Computed values

ScMoO₄ (space group C2/m), neutral missing oxygen atom (VO), O-rich by DFT-r2SCAN -> formation energy 4.62 eV
Zn2Te3O8 (space group C2/c) by DFT-HSE06 -> computed band gap 4.78 eV; vs measured: band gap 3.75 eV (single crystal, optical absorption)
K₁₆Na₁₆TiO₃(TeO₃)₁₅ (space group P3) by DFT-r2SCAN -> magnetic moment 0.00 μB per atom
CaW₃O₉ (space group P2₁/m) by r2SCAN+U -> magnetic moment 0.15 μB per atom
ordered GeSe₀.₂₅S₀.₇₅ (space group P-1), cobalt-on-germanium substitution (CoGe) by the study of a defect (r2SCAN+rVV10, against HSE06's band edges) -> defect's formation energy in mid-gap, under the growth that favours it 1.22 eV
ordered In₀.₅Ga₀.₅O (space group Ima2) by an optimally tuned hybrid with spin-orbit coupling -> computed band gap 1.04 eV
NbWNi6 (space group Pmm2), (001) surface by DFT-r2SCAN -> adsorption energy of whole H2S in r2SCAN -0.97 eV
Zn16PSe15 (space group Cm) by r2SCANh -> computed band gap 0.00 eV
Tl₂Ag₂GeTe₄ (space group Ibam), (001) surface by r2SCAN+rVV10 -> surface energy 0.30 J/m²
Ta4GeB (space group P4/nbm) by DFT-r2SCAN -> shear modulus 150 GPa, Young's modulus 371 GPa
WGeAs (space group C2/m), (20-1) surface by DFT-r2SCAN -> surface energy 1.34 J/m²
Ba₃Fe₂O₆ (space group I4/mmm) by DFT-r2SCAN -> volume 15.5 Å³ per atom
LaIr2B2C (space group I4/mmm) by DFT-r2SCAN -> surface energy of the lowest termination of the easiest face 1.27 J/m², work function of the lowest termination of the easiest face 3.10 eV
NaInTe₂ (space group I4/mcm) by DFT-r2SCAN -> computed band gap 1.02 eV
Ruddlesden-Popper Ca₃Ru₂O₇ by r2SCAN+U -> magnetic moment 0.00 μB per atom
Sc₅Bi₄Se (space group I4/mmm) by r2SCAN+rVV10 -> bulk modulus 69 GPa
Ba₂WO₅ (space group Pnma) by r2SCAN+rVV10 -> elongation of the equilibrium shape 1.39, flatness of the equilibrium shape 1.08, share of the equilibrium shape on its main form of face 39 %, mean surface energy of the equilibrium shape 0.78 J/m², formation energy of a 5 nm particle -2.917 eV per atom, sphericity of the equilibrium shape 0.902
La₃Si (space group P4₂/n), (101) surface by DFT-PBEsol -> surface energy 0.89 J/m²
Ti2ZnN (space group P63/mmc), (0001) surface, slab: large by DFT-r2SCAN -> adsorption energy of H by r2SCAN -1.55 eV, adsorption energy of OH by r2SCAN -2.875 eV, adsorption energy of H less that of OH by r2SCAN 1.33 eV
LaFeSi (space group P4/nmm), (001) surface, slab: large by the study of adsorption in BEEF-vdW (on RPBE's structures) -> spread of the adsorption energy of H over BEEF-vdW's ensemble 0.07 eV, spread of the adsorption energy of S over BEEF-vdW's ensemble 0.19 eV, spread of the adsorption energy of H less that of S over BEEF-vdW's ensemble 0.17 eV
Mn₁₆TiSi₁₅O₄₈ (space group P1) by PBE0 (remark: the magnetic order is undecided) -> magnetic moment 0.00 μB per atom
LiMgPdGa (space group F-43m) by DFT-r2SCAN -> magnetic moment 0.00 μB per atom
ScIrCu (space group Imma) by DFT-r2SCAN -> computed band gap 0.00 eV
V8C7 (space group P4332) by DFT-r2SCAN -> magnetic moment 0.00 μB per atom
Cs₁₀As₂S₈ICl₃ (space group Cm) by HSEsol -> computed band gap 3.43 eV
PdSbSe (space group P2₁3), (100) surface, sites: 1 by RPA, on RPBE's structures -> adsorption energy of OOH in the RPA 3.64 eV
CaGa₂B₂O₇ (space group Cmcm), (001) surface by DFT-r2SCAN -> surface energy 1.21 J/m²
Y3GaSi3 (space group Imm2) by DFT-r2SCAN -> formation energy -0.81 eV per atom
Mg₂SCl₂ (space group P-3m1), (0001) surface by r2SCAN+rVV10 -> surface energy 0.10 J/m²
SrAg2SiS4 (space group I222) by DFT-r2SCAN -> electronic permittivity by r2SCAN 5.73
orthorhombic Ba₂SiO₄ by DD-r2SCANH with spin-orbit coupling -> computed band gap 7.96 eV
Zr₆MnBi₂ (space group P-62m) by DFT-r2SCAN -> largest atomic moment 3.02 μB, magnetisation 0.00 T, size of the spin polarisation at Fermi level 0.00 %, lead of parallel spins over the best other order -15 meV per magnetic atom